Computed values

Ta4ZnB (space group P4/mcc)
functional: r2SCAN, at 300 K with vibrations
phonon-corrected volume V at 300 K from the r2SCAN meta-GGA: 15.15 Å^3/atom

orthorhombic vanadium boride (V5B6) (space group Cmmm), compare: mixture
functional: RPBE
bandgap computed using the RPBE functional: 0.00 eV

YbAu2In4 (space group P21/m)
functional: r2SCAN+rVV10
crystallographic density D_x: 10.85 g/cm3
formation energy ΔE_cp relative to the most competing phases: 4 meV/atom
crystal binding energy relative to isolated atoms: 3.41 eV per atom
DOS at the Fermi level: 0.39 per eV per atom

trigonal titanium aluminum carbide (TiAl4C4) (space group P-3m1), (0001) surface plane
functional: r2SCAN
remark: on the first side of (0001), next to Al and C
r2SCAN E_act for surface dissociation of H2 (gas-phase initial state): 0.825 eV
r2SCAN dissociative adsorption energy of H2 (adjacent fragments): 0.37 eV
H2 dissociation TS energy (r2SCAN): 0.82 eV

monoclinic Ba15Zr4Ti12GeO48 (space group Cm)
functional: HSE06
net magnetization: 0.0 μB per atom

delafossite NdCuO2
functional: HSE06
remark: 4f levels left out
computed lowest direct bandgap: 3.84 eV
computed band gap in the presence of spin-orbit coupling: 3.71 eV
experimental value: optical gap 3.14 eV (powder)

pre-perovskite PbTiO3 (space group I4/m)
functional: HSE06
V/N: 15 Å^3/atom
experimental value: volume 14.65 Å³/atom (293 K, diffraction)

monoclinic tantalum chromium carbide (Ta2Cr2C3) (space group C2/m)
functional: r2SCAN
crystallographic density D_x: 10.76 g/cm3
formation energy ΔE_cp relative to the most competing phases: -1 meV/atom
crystal binding energy relative to isolated atoms: 6.93 eV per atom
DOS at the Fermi level: 0.35 per eV per atom

NaCl-type SnAs
functional: r2SCAN, harmonic
frequency of the lowest-lying optic mode at the Brillouin-zone centre (r²SCAN, imaginary taken as negative): 82 cm^-1
maximum Γ-point phonon frequency ω_max (r²SCAN, no non-analytic term correction): 82 cm^-1
lowest phonon frequency at cell-doubling wave vectors from r2SCAN (negative values denote imaginary modes): 50 cm^-1
largest imaginary phonon frequency (r2SCAN, given as negative, 0 if none): 0 cm^-1
highest lattice vibrational frequency from the r2SCAN meta-GGA: 159 cm^-1
avg. phonon freq. (DFT, r2SCAN): 109 cm^-1

Ba2GeO4 (space group Pna21)
functional: r2SCAN+rVV10
net magnetization: 0.0 μB per atom

tetragonal yttrium scandium oxide (Y2Sc2O) (space group P4/mmm)
functional: r2SCAN+rVV10
crystallographic density D_x: 4.36 g/cm3
formation energy ΔE_cp relative to the most competing phases: 74 meV/atom
crystal binding energy relative to isolated atoms: 5.23 eV per atom
DOS at the Fermi level: 1.02 per eV per atom

tetragonal Cu-Ag compound Cu8Ag (space group I4/mmm)
functional: RPBE
remark: −0.34 eV on another face
E_ads(H) − E_ads(OH) (RPBE): -0.10 eV

La2MgCu2 (space group P4/mbm), (211) surface
functional: r2SCAN
surface energy per unit area: 0.9 J m-2

tetragonal La-Cu-Ga compound LaCuGa3(100) slab (space group I4mm)
functional: r2SCAN
E_vac − E_F: 3.9 eV

orthorhombic palladium selenide (Pd2Se3) (space group Pmmn)
functional: r2SCAN+rVV10
net magnetization: 0.0 μB per atom

rhombohedral ordered W0.875Mo0.125 (space group R-3m), O interstitial defect
functional: r2SCAN
binding energy for single-O insertion: -0.49 eV
change in cell volume induced by one extra oxygen atom: 9.0 Å3
ΔM_tot of the cell on adding one O atom: 0.00 Bohr magnetons